DFT results

Task: estimate the PBE result for epsilon-FeSi-type NiSi (+2% strain applied along the [001] axis).
Answer: density of states within about 0.2 eV of the Fermi level 0.347 states/eV per atom, energy relative to the unstrained cell 1.186 meV/atom and uniaxial stress, positive in tension 1.618 GPa

Q: What does PBEsol give for a sheet of VSe<sub>2</sub> (ε<sub>biax</sub> = +0.5% in plane) (remark: not the ground state)?
A: The mean distance to the nearest neighbour is 2.465 Å, the height between the outermost atoms is 3.155 Å, the shortest distance from V to its first shell of neighbours is 2.465 Å and the longest distance from V to its first shell of neighbours is 2.465 Å.

Task: estimate the PBE+D3(BJ) result for ordered InSe<sub>0.75</sub>S<sub>0.25</sub> in R3m (at p = 4 GPa).
Answer: change in volume -9.440 %

Task: estimate the SevenNet-l3i5 (machine-learned potential) result for wurtzite AlSb in P63mc (+1% biaxial strain in the (0001) plane).
Answer: volume 30.6 Å³/atom
Experiment gives unstrained AlSb (F-43m) a volume of 28.86 Å³/atom (diffraction).

Q: What does PBE+U give for Ba<sub>2</sub>CrAlO<sub>5</sub> in Imma?
A: The net magnetic moment is 0.00 μB/atom.

Q: What does r2SCAN give for PbZrO<sub>3</sub> in Amm2 (biaxially strained by -1.6% in the (010) plane)?
A: The volume is 14.4 Å³/atom.
Measurements on unstrained PbZrO3 (Amm2) find a volume of 14.36 Å³/atom (diffraction).

Q: What does PBE+D3(BJ) give for ordered TiS<sub>1.75</sub>Te<sub>0.25</sub> in Pm (biaxially strained by -2% in the (001) plane)?
A: The theoretical band gap is 0.00 eV.

Task: estimate the PBE result for PbSiGe<sub>2</sub> in P3m1 (-0.75% strain applied along the [0001] axis).
Answer: volume 27.2 Å³/atom